First-principles data

| Crystal | Space group | Functional | Volume [Å³ per atom] | measured |
|---|---|---|---|---|
| Ir2Sc3Sn | P4/mmm | DFT (PBEsol) | 18 | - |
| Co2V2Zn | P4/mbm | DFT (r2SCAN) | 12 | - |
| C4GeSi2Sn | I-4 | SevenNet-0 (machine-learned potential) | 12 | - |
| rhombohedral KO3I | R3m | DFT (PBEsol) | 17 | KO3I (P1): volume 17.76 Å³/atom (diffraction) |